Calculated properties

Within r2SCAN-L, ordered Ga$_{0.5}$Al$_{0.5}$BN$_2$ (#160) (at a pressure of 6 GPa) is found to have a V/N of 8.2 A^3/atom.
Within r2SCAN+rVV10, Ba$_2$NiAuAs$_2$ (#187) is found to have a V/N of 25.5 A^3/atom.
Within PET-MAD-S 1.6 (machine-learned potential), Hf$_2$GaSb$_3$ (#115) (at a pressure of 6 GPa) is found to have a V/N of 20.9 A^3/atom.
Within r2SCAN meta-GGA, Ta$_3$Mo$_2$WB$_6$ (#5) is found to have a V/N of 10.8 A^3/atom.
Within GGA-PBEsol, chalcostibite CuSbS$_2$ (-0.5% (001) biaxial strain) is found to have a V/N of 19.9 A^3/atom. In experiments on unstrained CuSbS2 (Pnma), the volume is 20.70 Å³/atom (diffraction).
BeInAlSeS$_3$ (#1) was studied in mBEEF, where its V/N equals 22.1 A^3/atom.
Within MACE-MPA-0 (machine-learned potential), ordered Pd$_2$In$_{0.5}$Ga$_{0.5}$Al$_2$ (#12) is found to have a V/N of 17.1 A^3/atom.
Within r2SCAN meta-GGA, NaAg$_3$TiS$_4$ (#215) is found to have a V/N of 24.3 A^3/atom.
Al$_2$BP$_3$ (#156) (uniaxial [0001] strain of +3%) was studied in GGA-PBEsol, where its V/N equals 17.8 A^3/atom.
Within HSE06 hybrid DFT, Sc$_2$SbBi (#194) (at a pressure of 4 GPa) is found to have a V/N of 25.0 A^3/atom.
Sr$_4$GeTeI$_2$ (#10) (uniaxial [100] strain of +3%) was studied in HISS, where its V/N equals 39.6 A^3/atom.
KMg$_4$Sb$_3$ (#166) was studied in optB88-vdW, where its V/N equals 30.5 A^3/atom.
Within PET-OMat-S (machine-learned potential), MoVIr$_2$ (#123) is found to have a V/N of 14.4 A^3/atom.
MgY$_3$N (#47) was studied in r2SCAN meta-GGA, where its V/N equals 23.7 A^3/atom.
Within PET-OMat-S (machine-learned potential), ordered Sn$_{0.875}$Ge$_{0.125}$ (#8) (at a pressure of 6 GPa) is found to have a V/N of 31.1 A^3/atom.
Within HSE06 hybrid DFT, ordered Ga$_{0.5}$In$_{0.5}$AlO$_3$ (#164) is found to have a V/N of 10.1 A^3/atom.